DFT-PBEsol gives gadolinium antimonide (GdSb) (I4/mmm) a net moment of 0.0 μB per atom.

When MnRhNiSn (L2_1 Heusler, Fm-3m) is measured, the saturation moment per atom is 1.01 μB. RPBE gives MnRhNiSn (F-43m) a net moment of 1.1 μB per atom.

DFT (r2SCAN) gives Co5Cu (P-62m) (uniaxial strain ε = +3.6% along [1-100]) a net moment of 1.5 μB per atom.

DFT-PBEsol gives MnFe2Ni3 (C2/m) a net moment of 1.3 μB per atom.

revPBE predicts that Ba2MnNiO6 (P4/mmm) (uniaxial strain ε = +1% along [110]) has a net moment of 0.4 μB per atom.

hybrid DFT (HSE06) gives a 2D sheet of vanadium ditelluride (VTe2) (+3% in-plane biaxial strain) a net moment of 0.4 μB per atom.

PBE+U gives NaScMnO4 (Imma) a net moment of 0.4 μB per atom.

Measurements on TaCo2Al (Fm-3m) find a saturation moment per atom of 0.375 μB. DFT (r2SCAN) gives TaCo2Al (P4/mmm) (spin-polarized, FM) a net moment of 0.5 μB per atom.

revPBE gives La2TiFeO6 (P4/mmm) a net moment of 0.2 μB per atom.

As measured, Fe0.25Pt0.75 (alloy, Fm-3m) has a saturation moment per atom of 0.94 μB (4.2 K, magnetization). SCAN gives FePt3 (P4/mmm) a net moment of 0.0 μB per atom.

DFT-PBEsol predicts that Ni2In-type MnCoSi (P63/mmc) (on the lattice of MnCoGe) has a net moment of 0.9 μB per atom.

DFT-PBEsol predicts that BaTi3O6 (R32) has a net moment of 0.2 μB per atom.

DFT-PBE gives La3Re2O10 (C2/m) (biaxially strained by -0.75% in the (001) plane) a net moment of 0.1 μB per atom.

WC predicts that Mn2Ni2N (Cmmm) has a net moment of 1.3 μB per atom.

DFT-PBE gives AuFeOS (Cmme) a net moment of 0.0 μB per atom.

In experiments on Pd3Fe (Pm-3m), the saturation moment per atom is 1 μB (Cu3Au type, approximate value). DFT (r2SCAN) gives L12 Pd3Fe (remark: doubtful) a net moment of 1.1 μB per atom.

When unstrained NaFeO2 (R-3m) is measured, the saturation moment per atom is 1.25 μB (in a saturating field, pulsed-field magnetization to 25 T). hybrid DFT (HSE06) gives sodium ferrite (NaFeO2) (C2/m) (biaxially strained by +1% in the (100) plane) a net moment of 0.0 μB per atom.

DFT (r2SCAN) gives RuPBr (P-6m2) (at 1.5 GPa) a net moment of 0.6 μB per atom.

DFT (LDA) gives CaCu5-type lanthanum pentanickel a net moment of 0.0 μB per atom.

DFT-PBEsol predicts that Fe2Co2PtNi (P4mm) (biaxially strained by +1.2% in the (001) plane) has a net moment of 1.7 μB per atom.

DFT-PBEsol gives KTlCr2F6 (Fm-3m) (biaxially strained by +2% in the (001) plane) a net moment of 0.8 μB per atom.

DFT-PBE gives Fe6PtGe (P4/mmm) (uniaxial strain ε = -1.6% along [001]) a net moment of 1.8 μB per atom.

optB88-vdW predicts that Co2Pt3PdNi2 (Pmm2) has a net moment of 0.8 μB per atom.

hybrid DFT (HSE06) gives AgCrSeTe (R3m) (biaxially strained by +3% in the (0001) plane) a net moment of 0.8 μB per atom.